Simulation summary

triclinic C8H6O4 (P-1, triclinic), at 1 GPa by PBEsol0 -> theoretical minimum direct band gap 4.337 eV
orthorhombic La2 Mg1 O5 Sr1 (Immm, orthorhombic) by MACE-MPA-0 (machine-learned potential) -> lowest zone-center optical phonon frequency (negative if imaginary) -77.35 1/cm
La2YScO6 (P21/c), +1.6% biaxial strain in the (001) plane by MACE-MPA-0+D3(BJ) (machine-learned potential) -> elastic strain energy 5.801 meV atom⁻¹, average in-plane stress (tensile positive) 4.007 GPa
monoclinic Br2 H2 Hf2 S1 Te1 (Pm, monoclinic) by r2SCAN+D3(BJ) -> directionally averaged hole effective mass (harmonic mean) 0.643 m_0, median of the energy distribution of optical transitions 5.398 eV
tetragonal Bi1 N1 Ni1 O1 (P4/nmm, tetragonal) by PBEsol -> heat of formation -0.19 eV per atom
orthorhombic Br3 Rb2 Tl1 (Immm, orthorhombic) by mBEEF -> CBM effective mass 0.66 m_0
tetragonal Ag1 Br1 Sr1 Te1 (P4/nmm, tetragonal) by PET-OMat-S (machine-learned potential) -> lowest zone-center optical phonon frequency (negative if imaginary) 25.05 1/cm
monoclinic Os3 P6 Sb2 W1 (Cm, monoclinic), in the unit cell of WMo3P6Sb2 by r2SCAN -> average nearest-neighbour interatomic distance 2.384 angstrom, mean distance between the osmium site and the 7 closest atoms 2.552 angstrom
monoclinic Te4 V3 (C2/m, monoclinic), +4.5% [100]/[010] shear strain by PBEsol+DMFT -> largest long-lived d-shell local moment in the paramagnetic state 2.345 μ_B, largest equal-time local magnetic moment of any d shell 2.767 μ_B
Mo3CAs (Cmcm), +1.5% biaxial strain in the (001) plane by LDA -> density of electronic states g(E) within roughly 0.2 eV on either side of the Fermi level 0.781 states/eV per atom
trigonal As2 Ga2 P1 Sb1 (P3m1, trigonal) by LDA (remark: doubtful: it includes the strain energy of another functional's geometry) -> heat of formation -0.08 eV per atom
hexagonal B1 S1 (P6_3/mmc, hexagonal) by r2SCAN+rVV10 -> density of electronic states g(E) within roughly 0.2 eV on either side of the Fermi level 0.171 states/eV per atom, ⟨vF⟩ 11.13 10⁵ m/s, relative energy E_rel (reference: R-3m structure) 1406 meV atom⁻¹
cubic Hf1 Ir7 (Fm-3m, cubic) by HSE06 -> density of electronic states g(E) within roughly 0.2 eV on either side of the Fermi level 0.426 states/eV per atom
rhombohedral C1 O1 Te1 (R3m, rhombohedral), +2% axial strain in the [11-20] direction by HSE06+D3 -> unit-cell parameter c 6.307 angstrom, D_calc 2.815 g/cm^3, average nearest-neighbour interatomic distance 1.413 angstrom, shortest C–neighbor distance in the first coordination shell 1.157 angstrom, maximum first-shell bond length around carbon 1.157 angstrom, average strain perpendicular to the loading direction -0.349 %
trigonal Al2 In2 S1 Te3 (P3m1, trigonal), +2% (0001) biaxial strain by HSE06+D3 -> a-axis length 4.167 angstrom, unit-cell parameter c 17.27 angstrom, D_calc 4.466 g/cm^3, average nearest-neighbour interatomic distance 2.661 angstrom, shortest S–neighbor distance in the first coordination shell 2.596 angstrom, maximum first-shell bond length around sulfur 2.596 angstrom
monoclinic C8H6S2 (P2_1/c, monoclinic) by r2SCAN+D3(BJ) -> volume 11.4 Å³/atom; vs observed: volume = 11.00 Å³/atom (100 K, diffraction)